Computed values

crystal & symmetry & functional & formation energy [eV per atom] & experimental value \\
\hline
Cd2 Cl2 S1 & P-3m1 & r²SCAN+D3(BJ) & -1.1 & - \\
intermetallic Zr2Co & I4/mmm & DFT (PBEsol) & -0.2 & Zr2Co (I4/mcm): formation enthalpy -79.3 kJ/mol (by direct synthesis calorimetry) \\
Ag1 Au1 Ca1 Mg1 Zn1 & C222_1 & DFT (PBEsol) & -0.4 & - \\
B4PAsSb2 & Amm2 & r2SCAN meta-GGA & 0.1 & - \\
intermetallic HfIr3 & Pm-3m & DFT (PBEsol) & -0.8 & - \\
intermetallic NbNi & Pmma & HSE06 hybrid DFT & -0.1 & Nb6.5Ni6.5 (alloy, R-3m): formation enthalpy -293.8 kJ/mol (calorimetry) \\
cesium strontium trifluoride (CsSrF3) & R-3c & r2SCAN meta-GGA & -3.7 & - \\
GaAl4As4Sb & Imm2 & DFT (PBEsol) & -0.3 & - \\